Computed values

Task: estimate the WC result for β-Ga$_{2}$O$_{3}$ (C2/m) (+2% [010] uniaxial strain).
Answer: calculated minimum direct band gap 1.922 eV
Experiment gives unstrained Ga2O3 (β, C2/m) a smallest direct gap of 4.9 eV (ARPES).

Q: What does GGA-PBEsol give for InSc$_{2}$YN$_{4}$ (Pmmm)?
A: The VRH shear modulus G is 117.8 GPa, the aggregate Young's modulus Y (VRH) is 293.2 GPa, the ν (Hill average) is 0.244, the v$_{L}$ (polycrystal) is 7.698 km/s and the polycrystalline transverse sound velocity is 4.478 km/s.

Task: estimate the HSE12s result for LiNbO3-type ZnGeO3 (R3c) (+1.8% shear strain between [1-100] and [11-20]).
Answer: calculated minimum direct band gap 4.147 eV

Q: What does PET-MAD-S 1.6 (machine-learned potential) give for Li2MgGeTe4 (I-4) (remark: without LO-TO splitting)?
A: The highest optical phonon frequency at Γ is 340 cm-1.

Q: What does SevenNet-l3i5 (machine-learned potential) give for NbHf$_{2}$CN$_{2}$ (Imm2)?
A: The K$_{0}$ is 262 GPa.

Q: What does optB88-vdW give for Hf$_{3}$SeS$_{5}$ (R3)?
A: The E$_{form}$ is -1.80 eV atom⁻¹.

Q: What does Stillinger-Weber (force field) give for Zn$_{5}$HgS$_{5}$Se (P3m1)?
A: The C44 is 25.62 GPa, the ν (Hill average) is 0.348, the v$_{L}$ (polycrystal) is 4.889 km/s, the polycrystalline transverse sound velocity is 2.362 km/s and the Debye temperature (elastic) is 285.7 K.

Q: What does SevenNet-l3i5 (machine-learned potential) give for AlKRb$_{2}$F$_{6}$ (P$\bar{3}$m1)?
A: The C44 is 5.40 GPa, the ν (Hill average) is 0.198, the v$_{L}$ (polycrystal) is 2.957 km/s, the polycrystalline transverse sound velocity is 1.815 km/s and the Debye temperature (elastic) is 211.4 K.

Task: estimate the r²SCAN result for Cu$_{4}$Ti$_{3}$ (I4/mmm) (ε$_{biax}$ = -1% in the (001) plane).
Answer: D(E) averaged from about 0.2 eV below to about 0.2 eV above E$_{F}$ 0.404 states/eV per atom, spin polarization around the Fermi energy -3.87 %, largest on-site spin moment 0.403 Bohr magnetons, strain energy 1.861 meV atom⁻¹ and average in-plane stress (σ$_{xx}$ + σ$_{yy}$)/2 (tensile > 0) -2.101 GPa
In experiments on unstrained Cu4Ti3 (I4/mmm), the ordered moment is 0.17 μB (single crystal, for Ti, 5 K, single-crystal neutron diffraction).

Q: What does GGA-PBEsol give for PtRb$_{2}$ (Fm$\bar{3}$m) (remark: without LO-TO splitting)?
A: The highest optical phonon frequency at Γ is 78 cm-1.

Task: estimate the GGA-PBEsol result for Sn$_{3}$SSe$_{2}$ (C2/c).
Answer: volume per atom 25.4 Å³ per atom

Q: What does r²SCAN give for rhombohedral lanthanum chromite (remark: not the ground state)?
A: The E$_{form}$ is -3.17 eV atom⁻¹.
Experiment gives LaCrO3 (Pnma) a formation enthalpy of -1536 kJ/mol, or -3.184 eV/atom (298.15 K, from solid-state cell emf measured at 875-1175 K).

Q: What does PET-OMat-S+D3(BJ) (machine-learned potential) give for RhInNa$_{2}$Cl$_{6}$ (R3)?
A: The C44 is 6.96 GPa, the ν (Hill average) is 0.284, the v$_{L}$ (polycrystal) is 3.075 km/s, the polycrystalline transverse sound velocity is 1.688 km/s and the Debye temperature (elastic) is 192.8 K.

Task: estimate the sX-LDA result for InAl5As3Sb3 (P3m1) (-1% biaxial strain in the (11-20) plane).
Answer: calculated minimum direct band gap 0.649 eV

Q: What does SevenNet-l3i5 (machine-learned potential) give for Al$_{3}$CoSc$_{3}$Ge$_{2}$ (P$\bar{6}$2m)?
A: The volume per atom is 17.0 Å³ per atom.

Task: estimate the r²SCAN result for CdGaSbTe (Cm).
Answer: volume per atom 31.8 Å³ per atom

Q: What does rMS-RPBEl give for Cr$_{2}$LaSi$_{2}$C (P4/mmm)?
A: The D(E) averaged from about 0.2 eV below to about 0.2 eV above E$_{F}$ is 0.552 states/eV per atom.

Q: What does r²SCAN give for InSb?
A: The volume per atom is 35.2 Å³ per atom.
As measured, it has a volume of 34.12 Å³/atom (diffraction).

Q: What does GGA-PBEsol give for Ti$_{8}$CN (Fm$\bar{3}$m)?
A: The frequency of the lowest Γ-point optical mode (negative values denote imaginary frequencies) is 87.90 cm-1.

Q: What does PET-OMAD-S (machine-learned potential) give for Cd$_{5}$ZnNi$_{4}$Pd$_{2}$ (I4/mmm)?
A: The frequency of the lowest Γ-point optical mode (negative values denote imaginary frequencies) is 73.04 cm-1.

Q: What does WC give for RhZr$_{2}$Mg (P4mm)?
A: The D(E) averaged from about 0.2 eV below to about 0.2 eV above E$_{F}$ is 0.497 states/eV per atom and the mean Fermi velocity ⟨v$_{F}$⟩ is 4.017 10⁵ m/s.

Task: estimate the GGA-PBEsol result for Ga$_{3}$InPSb$_{3}$ (P3m1).
Answer: VRH shear modulus G 26.81 GPa, aggregate Young's modulus Y (VRH) 68.62 GPa, C11 86.39 GPa, C12 36.79 GPa, C13 26.31 GPa and C33 117.0 GPa

Task: estimate the AM05 result for AgAu (Pmmn).
Answer: E$_{form}$ -0.04 eV atom⁻¹
In experiments on Ag0.5Au0.5 (alloy, Fm-3m), the formation enthalpy is -0.0412 eV/atom (solid solution).

Task: estimate the GGA-PBEsol result for Be2GeSiAs4 (I-4).
Answer: volume per atom 19.1 Å³ per atom

Task: estimate the r²SCAN+D3(BJ)-ATM+SOC result for Fr$_{2}$Se$_{2}$S (Cmc2$_{1}$) (remark: doubtful).
Answer: harmonic average of the effective mass of holes over crystal directions 3.668 mₑ

Q: What does PET-MAD-S 1.6 (machine-learned potential) give for InAlY$_{2}$O$_{6}$ (Cm) (ε$_{biax}$ = -2% in the (100) plane) (remark: without LO-TO splitting)?
A: The highest optical phonon frequency at Γ is 771 cm-1.

Task: estimate the r²SCAN result for CeSH (P63/mmc).
Answer: volume per atom 17.3 Å³ per atom

Task: estimate the LDA result for SnCoMnTi (F$\bar{4}$3m).
Answer: E$_{form}$ -0.33 eV atom⁻¹

Q: What does r²SCAN give for NiNbB$_{4}$ (Cmmm)?
A: The E$_{form}$ is -0.33 eV atom⁻¹.

Q: What does HISS give for PdRhYLa (Amm2)?
A: The D(E) averaged from about 0.2 eV below to about 0.2 eV above E$_{F}$ is 0.533 states/eV per atom and the mean Fermi velocity ⟨v$_{F}$⟩ is 4.904 10⁵ m/s.

Q: What does GGA-PBEsol give for Sc$_{2}$B$_{3}$N$_{5}$ (Imm2)?
A: The frequency of the lowest Γ-point optical mode (negative values denote imaginary frequencies) is 135.5 cm-1.

Task: estimate the MS-PBEl result for PtIrPr (Imma).
Answer: net spin moment 0.73 μB/atom